## tetragonal AgCuIn₂S₄ (I-4)
PET-MAD-S 1.6 (machine-learned potential) results
volume: 22.8 Å³ per atom

## orthorhombic MgSn₂CdS₄ (Cmmm), 8 GPa
r²SCAN results
volume: 19.7 Å³ per atom

## tetragonal Zr₂Ag (I4/mmm)
EAM (force field) results
remark: doubtful: it relaxed to a cell whose proportions differ from the given one's by over 8%
volume: 21.4 Å³ per atom
experiment: volume 21.08 Å³/atom (diffraction)

## wurtzite ZnTe (P63mc)
r²SCAN results
volume: 28.3 Å³ per atom
experiment: volume 27.59 Å³/atom (diffraction)

## TaPO5 (C2/c)
r²SCAN results
volume: 12.7 Å³ per atom
experiment: TaPO5 (P21/c): volume 14.08 Å³/atom (diffraction)

## Ga2Cd3SnO8 (Cm)
r²SCAN results
volume: 12.8 Å³ per atom

## hexagonal TaNbN₂ (P-6), (0001) in-plane biaxial strain of -1.5%
PET-MAD-S 1.6 (machine-learned potential) results
volume: 11.2 Å³ per atom

## trigonal GaAl₂As₃ (P3m1)
LDA results
volume: 22.3 Å³ per atom

## rhombohedral Sc₃AlN₄ (R-3m)
PET-OMat-S (machine-learned potential) results
volume: 10.8 Å³ per atom

## cubic double perovskite Ba₂BiTaO₆, (001) in-plane biaxial strain of -0.8%
GGA-PBE results
volume: 16.1 Å³ per atom

## monoclinic MoNbRe₂ (C2/m)
SevenNet-0 (machine-learned potential) results
volume: 16.0 Å³ per atom

## trigonal CaSc₂Si₂O₈ (P-3c1)
PET-OMat-S (machine-learned potential) results
volume: 14.9 Å³ per atom

## monoclinic PbGe₃Se₄ (Pm), (001) in-plane biaxial strain of +3%
r2SCAN+rVV10 results
volume: 26.0 Å³ per atom

## monoclinic Co₂Pt₂SiGe (Pm)
PET-OMat-S (machine-learned potential) results
volume: 13.3 Å³ per atom

## rhombohedral Zn₅SSe₄ (R3m), (0001) in-plane biaxial strain of +0.5%
GGA-PBEsol results
volume: 21.8 Å³ per atom

## tetragonal Sc₂Al₂As₃N (I4/mmm)
r²SCAN results
volume: 17.5 Å³ per atom